Calculated properties

We ran PET-MAD-S 1.6 (machine-learned potential) on PbZnS2 [R-3m] and found that its G_Hill is 22.51 GPa, its aggregate Young's modulus Y (VRH) is 61.36 GPa, its elastic tensor component C11 is 101.3 GPa, its elastic tensor component C12 is 64.99 GPa, its elastic tensor component C13 is 52.38 GPa and its elastic tensor component C33 is 132.3 GPa.
We ran PET-OMAD-S (machine-learned potential) on tetragonal Cs2SnPbI6 [P4/m, #83] and found that its G_Hill is 6.37 GPa, its aggregate Young's modulus Y (VRH) is 16.92 GPa, its elastic tensor component C11 is 20.83 GPa, its elastic tensor component C12 is 15.30 GPa, its elastic tensor component C13 is 9.37 GPa and its elastic tensor component C33 is 40.65 GPa.
When rhombohedral Ca2LaRuO6 [R-3, #148] (in the unit cell of Ba2LaRuO6) is calculated with MACE-MPA-0 (machine-learned potential), the G_Hill is 41.04 GPa, the aggregate Young's modulus Y (VRH) is 99.09 GPa, the elastic tensor component C11 is 116.4 GPa, the elastic tensor component C12 is 35.13 GPa, the elastic tensor component C13 is 20.62 GPa and the elastic tensor component C33 is 122.2 GPa.
When Ge (Fd-3m) is measured, the shear modulus is 54.5 GPa (isotropic aggregate from single-crystal elastic data) and the Young's modulus is 138 GPa. When lonsdaleite germanium is calculated with Tersoff (force field), the G_Hill is 58.08 GPa, the aggregate Young's modulus Y (VRH) is 138.8 GPa, the elastic tensor component C11 is 156.7 GPa, the elastic tensor component C12 is 39.39 GPa, the elastic tensor component C13 is 31.25 GPa and the elastic tensor component C33 is 164.9 GPa.
When cubic ordered Cd0.75Zn0.25Te [P-43m, #215] is calculated with PBEsol+D3(BJ), the G_Hill is 15.74 GPa, the aggregate Young's modulus Y (VRH) is 42.63 GPa, the elastic tensor component C11 is 61.23 GPa, the elastic tensor component C12 is 42.55 GPa and the elastic tensor component C44 is 22.33 GPa.
We ran PET-MAD-S 1.6 (machine-learned potential) on monoclinic Sn2Bi2Te5 [Cm, #8] and found that its G_Hill is 13.70 GPa, its aggregate Young's modulus Y (VRH) is 35.44 GPa, its ν_VRH is 0.294, its longitudinal sound velocity vl (polycrystalline) is 2.639 km/s, its polycrystalline transverse sound velocity is 1.427 km/s and its ΘD (elastic) is 144.3 K.
When orthorhombic InAlAsBi [Pmm2, #25] (in the unit cell of InAlAsSb) is calculated with PET-OMat-S (machine-learned potential), the G_Hill is 21.65 GPa, the aggregate Young's modulus Y (VRH) is 57.40 GPa, the ν_VRH is 0.326, the longitudinal sound velocity vl (polycrystalline) is 3.751 km/s, the polycrystalline transverse sound velocity is 1.907 km/s and the ΘD (elastic) is 205.5 K.
In experiments on SnO2 (P42/mnm), the shear modulus is 101.8 GPa (rutile), the Young's modulus is 263 GPa (298 K), the C11 is 261.7 GPa (single crystal), the C12 is 177.2 GPa (single crystal), the C13 is 155.5 GPa (cassiterite (rutile structure), 298 K) and the C33 is 449 GPa (single crystal, ultrasonic pulse superposition). When rutile stannic oxide is calculated with MACE-MPA-0 (machine-learned potential), the G_Hill is 84.54 GPa, the aggregate Young's modulus Y (VRH) is 218.2 GPa, the elastic tensor component C11 is 218.8 GPa, the elastic tensor component C12 is 139.3 GPa, the elastic tensor component C13 is 130.0 GPa and the elastic tensor component C33 is 355.1 GPa.
We ran MACE-MPA-0+D3(BJ) (machine-learned potential) on tetragonal Cs2BaPbCl6 [P4/mmm, #123] and found that its G_Hill is 8.81 GPa, its aggregate Young's modulus Y (VRH) is 23.19 GPa, its elastic tensor component C11 is 49.79 GPa, its elastic tensor component C12 is 6.73 GPa, its elastic tensor component C13 is 6.19 GPa and its elastic tensor component C33 is 51.95 GPa.
We ran PET-OMat-S (machine-learned potential) on Fe2CoNi [Cmcm] and found that its G_Hill is 60.50 GPa and its aggregate Young's modulus Y (VRH) is 163.1 GPa.
In experiments on C (Fd-3m), the Young's modulus is 1140 GPa (single crystal, GHz ultrasonic interferometry). In experiments on C (diamond, Fd-3m), the shear modulus is 532.6 GPa (single crystal, GHz-ultrasonic interferometry). When 4H diamond (carbon) [P63/mmc, #194] is calculated with Tersoff (force field), the G_Hill is 574.3 GPa, the aggregate Young's modulus Y (VRH) is 1189 GPa, the elastic tensor component C11 is 1220 GPa, the elastic tensor component C12 is 59.79 GPa, the elastic tensor component C13 is -1.72 GPa and the elastic tensor component C33 is 1282 GPa.
We ran MACE-MPA-0 (machine-learned potential) on CaSnTi2O6 [Pmm2] and found that its G_Hill is 44.46 GPa and its aggregate Young's modulus Y (VRH) is 111.1 GPa.
When half-Heusler YNiBi [F-43m] is calculated with DFT (PBE), the G_Hill is 48.25 GPa, the aggregate Young's modulus Y (VRH) is 120.5 GPa, the elastic tensor component C11 is 159.9 GPa, the elastic tensor component C12 is 39.96 GPa and the elastic tensor component C44 is 41.70 GPa.
We ran PET-OMat-S (machine-learned potential) on antiperovskite Sc3AlC [Pm-3m] and found that its G_Hill is 80.50 GPa, its aggregate Young's modulus Y (VRH) is 189.5 GPa, its elastic tensor component C11 is 208.8 GPa, its elastic tensor component C12 is 42.34 GPa, its elastic tensor component C44 is 78.74 GPa and its ν_VRH is 0.177.
When trigonal ordered HgSe0.75Te0.25 [P3m1, #156] is calculated with DFT-LDA, the G_Hill is 13.90 GPa, the aggregate Young's modulus Y (VRH) is 38.36 GPa, the elastic tensor component C11 is 72.35 GPa, the elastic tensor component C12 is 47.31 GPa, the elastic tensor component C13 is 38.28 GPa and the elastic tensor component C33 is 85.98 GPa.
When monoclinic FePd3B4 [Pm, #6] is calculated with PET-OMat-S (machine-learned potential), the G_Hill is 65.52 GPa and the aggregate Young's modulus Y (VRH) is 176.8 GPa.
We ran PET-MAD-S 1.6 (machine-learned potential) on trigonal ordered In0.5Ga0.5N [P3m1, #156] and found that its G_Hill is 73.84 GPa, its aggregate Young's modulus Y (VRH) is 191.7 GPa, its elastic tensor component C11 is 257.1 GPa, its elastic tensor component C12 is 111.8 GPa, its elastic tensor component C13 is 93.51 GPa and its elastic tensor component C33 is 316.8 GPa.
We ran MACE-MPA-0 (machine-learned potential) on hexagonal ZrNi6Si6 [P6/mmm, #191] and found that its G_Hill is 107.5 GPa, its aggregate Young's modulus Y (VRH) is 269.5 GPa, its elastic tensor component C11 is 293.7 GPa, its elastic tensor component C12 is 105.2 GPa, its elastic tensor component C13 is 88.34 GPa and its elastic tensor component C33 is 535.5 GPa.
We ran DFT (PBEsol) on In3PAsSb [Imm2] and found that its G_Hill is 24.87 GPa, its aggregate Young's modulus Y (VRH) is 64.59 GPa, its ν_VRH is 0.298, its Vickers hardness predicted by an empirical model is 3.756 GPa, its longitudinal sound velocity vl (polycrystalline) is 4.000 km/s and its polycrystalline transverse sound velocity is 2.144 km/s.
When rhombohedral InGaO3 [R32, #155] is calculated with MACE-MPA-0 (machine-learned potential), the G_Hill is 71.91 GPa, the aggregate Young's modulus Y (VRH) is 189.5 GPa, the elastic tensor component C11 is 293.1 GPa, the elastic tensor component C12 is 147.8 GPa, the elastic tensor component C13 is 109.1 GPa and the elastic tensor component C33 is 254.1 GPa.
When orthorhombic FeIrNi [Imm2, #44] is calculated with MACE-MPA-0 (machine-learned potential) (remark: not the ground state), the G_Hill is 105.0 GPa, the aggregate Young's modulus Y (VRH) is 273.2 GPa, the ν_VRH is 0.301, the longitudinal sound velocity vl (polycrystalline) is 5.216 km/s, the polycrystalline transverse sound velocity is 2.783 km/s and the ΘD (elastic) is 398.6 K.
When monoclinic yttrium hafnate [C2/m, #12] is calculated with DFT (PBEsol), the G_Hill is 30.18 GPa, the aggregate Young's modulus Y (VRH) is 82.97 GPa, the ν_VRH is 0.375, the longitudinal sound velocity vl (polycrystalline) is 4.964 km/s and the polycrystalline transverse sound velocity is 2.221 km/s.
When Si (Fd-3m) is measured, the shear modulus is 63.7 GPa (300 K, sqrt(C44(C11-C12)/2) from single-crystal constants), the Young's modulus is 169 GPa (single crystal, bulk crystal), the Poisson's ratio is 0.27 (298 K) and the longitudinal speed of sound is 9.04 km/s. When Si (cubic, Fd-3m) is measured, the Knoop hardness is 1150 kgf/mm², or 11.28 GPa (298 K). When Si [C2/m] is calculated with DFT (PBE), the G_Hill is 53.66 GPa, the aggregate Young's modulus Y (VRH) is 131.8 GPa, the ν_VRH is 0.228, the Vickers hardness predicted by an empirical model is 8.103 GPa and the longitudinal sound velocity vl (polycrystalline) is 8.343 km/s.
We ran DFT-LDA on L12 Fe3Pt [Pm-3m, #221] (remark: doubtful: the run may have ended in a false, metastable or unconverged electronic or spin state) and found that its G_Hill is 102.4 GPa, its aggregate Young's modulus Y (VRH) is 153.8 GPa, its elastic tensor component C11 is 122.0 GPa, its elastic tensor component C12 is -9.67 GPa, its elastic tensor component C44 is 137.8 GPa and its ν_VRH is -0.249.